At the SevenNet-l3i5 (machine-learned potential) level, Cu7Ir [P4/mmm] shows a lowest zone-centre optic mode frequency (negative when imaginary) of 94.97 cm^-1.
According to SevenNet-l3i5 (machine-learned potential), S8Sn3Ti [R-3m] has a lowest zone-centre optic mode frequency (negative when imaginary) of 51.97 cm^-1.
At the r2SCAN meta-GGA level, Sr3MgNb2O9 [P-3m1] shows a lowest zone-centre optic mode frequency (negative when imaginary) of -39.85 cm^-1.
At the DFT (PBEsol) level, 2H-germanium carbide (at 3 GPa) shows a lowest zone-centre optic mode frequency (negative when imaginary) of 150.1 cm^-1, an average high-frequency dielectric constant of 7.861, a static refractive index n(0) averaged over directions of 2.804 and a refractive index difference ne − no of 0.060.
At the MACE-MPA-0 (machine-learned potential) level, CGeOSr [P3m1] shows a lowest zone-centre optic mode frequency (negative when imaginary) of 82.78 cm^-1.
At the MACE-MPA-0 (machine-learned potential) level, Fe5Ga3Al2 [C2/m] shows a lowest zone-centre optic mode frequency (negative when imaginary) of 77.27 cm^-1.
At the DFT (PBE) level, AlB3N4 [R3m] (at 4.5 GPa) shows a lowest zone-centre optic mode frequency (negative when imaginary) of 199.9 cm^-1 and an average high-frequency dielectric constant of 4.811.
At the PBE+D3(BJ) level, GeTeZr [P4/nmm] (+2.4% strain along [001], no Poisson relaxation) shows a lowest zone-centre optic mode frequency (negative when imaginary) of 94.40 cm^-1.
At the DFT (PBEsol) level, GeS4Si [I-4] shows a lowest zone-centre optic mode frequency (negative when imaginary) of 102.8 cm^-1, an average high-frequency dielectric constant of 5.865, a static refractive index n(0) averaged over directions of 2.422 and a refractive index difference ne − no of 0.051.
At the GFN1-xTB (tight binding) level, SnGeSi4 [Imm2] (-2.25% biaxial strain in the (001) plane) shows a lowest zone-centre optic mode frequency (negative when imaginary) of 46.85 cm^-1.
At the SevenNet-0 (machine-learned potential) level, Ni3Si5Bi [P3m1] shows a lowest zone-centre optic mode frequency (negative when imaginary) of 30.94 cm^-1.
According to DFT (PBEsol), titanium orthosilicate [Cmmm] (constrained to the GeSiO4 lattice) has a lowest zone-centre optic mode frequency (negative when imaginary) of 113.0 cm^-1.
At the DFT (PBEsol) level, GaN4ScY2 [P4mm] (constrained to the Y2ScInN4 lattice) shows a lowest zone-centre optic mode frequency (negative when imaginary) of -226.0 cm^-1.
When SiO2 (P41212) is measured, the electronic permittivity is 2.202 (along c), the refractive index is 1.49 (cristobalite, at 589 nm, single listed index) and the size of the birefringence is 0.003 (α-cristobalite, at 589 nm, approximate value). According to DFT (PBEsol), α-cristobalite SiO2 [P41212] has a lowest zone-centre optic mode frequency (negative when imaginary) of 44.01 cm^-1, an average high-frequency dielectric constant of 2.252, a static refractive index n(0) averaged over directions of 1.501 and a refractive index difference ne − no of -0.004.
According to PET-MAD-S 1.6 (machine-learned potential), AlFPbS2 [P4/mmm] (under +4.5% shear between [001] and [100]) has a lowest zone-centre optic mode frequency (negative when imaginary) of -40.33 cm^-1.
At the r2SCAN meta-GGA level, a 2D slab of cadmium fluoride (εxx = +3.2%, other strain components zero, x ∥ shortest lattice vector) shows a lowest zone-centre optic mode frequency (negative when imaginary) of 249.0 cm^-1.